Computed values

Compound & Symmetry & Method & Remark & Volume [Å³/atom] & measured \\
\hline
ε-InSe & P-6m2 & MACE-MPA-0+D3(BJ) (machine-learned potential) & - & 30.2 & - \\
Ga2AlAs3 & Cc & GFN1-xTB (tight binding) & - & 23.2 & - \\
cubic Ti8Mn4BeOs3 intermetallic & Pm-3m, #221 & DFT-PBE & - & 13.9 & - \\
NiB & Cmcm & DFT-PBE & - & 8.1 & volume = 8.02 Å³/atom (diffraction) \\
tetragonal cadmium diarsenide (CdAs2) & I4_122, #98 & DFT (r2SCAN) & - & 25.5 & - \\
cubic In3Sn intermetallic & Fm-3m, #225 & PBE+D3 & - & 27.3 & - \\
tetragonal indium antimonide (InSb) & P4/mmm, #123 & PET-OMAD-S (machine-learned potential) & - & 26.2 & InSb (F-43m): volume = 34.12 Å³/atom (diffraction) \\
SrCdSnH2 & P3m1 & DFT-PBEsol & - & 18.4 & - \\
monoclinic BiSbSTe2 & C2/m, #12 & SevenNet-l3i5+D3(BJ) (machine-learned potential) & - & 30.7 & - \\
tetragonal La2Y2Sc3AlO12 & P-4, #81 & MACE-MPA-0 (machine-learned potential) & - & 12.5 & - \\
tetragonal NbNO & I4_1md, #109 & PET-MAD-S 1.6+D3(BJ) (machine-learned potential) & - & 12.9 & NbNO (P21/c): volume = 10.65 Å³/atom (diffraction) \\
rhombohedral rubidium tin oxide (Rb2Sn2O3) & R-3m, #166 & DFT-PBE & - & 24.6 & volume = 23.07 Å³/atom (diffraction) \\
Ga6P3Sb2As & Pm & MACE-MPA-0 (machine-learned potential) & - & 24.0 & - \\
monoclinic ordered Cs2Sb1.5As1.5 & Cm, #8 & DFT-PBE & - & 47.4 & - \\
orthorhombic scandium gallium nitride (Sc2GaN3) & Cmc2_1, #36 & SevenNet-l3i5 (machine-learned potential) & doubtful & 12.8 & - \\
trigonal CoRu2Al3 intermetallic & P-3m1, #164 & DFT (r2SCAN) & - & 12.7 & - \\
monoclinic Cd4Zn4Se3Te5 & Pm, #6 & DFT (r2SCAN) & - & 29.4 & - \\
Mg4CdO5 & Immm & MACE-MPA-0 (machine-learned potential) & - & 10.5 & - \\
tetragonal magnesium rhodium nickel carbide (MgRhNi2C) & P4/mmm, #123 & DFT-PBEsol & - & 11.5 & - \\
tetragonal lithium titanium oxide (LiTiO2) & I4_1/amd, #141 & SevenNet-l3i5 (machine-learned potential) & - & 8.9 & - \\
B2 PdMn & Pm-3m, #221 & DFT-PBEsol & - & 14.5 & volume = 15.63 Å³/atom (diffraction) \\
Mg2Cd2ZnCuO6 & Cm & MACE-MPA-0 (machine-learned potential) & - & 13.6 & - \\
MgScAlO4 & R3m & MACE-MPA-0 (machine-learned potential) & - & 11.1 & - \\
B1 zirconium carbide & - & DFT-PBEsol & - & 12.7 & volume = 12.98 Å³/atom (298 K, diffraction) \\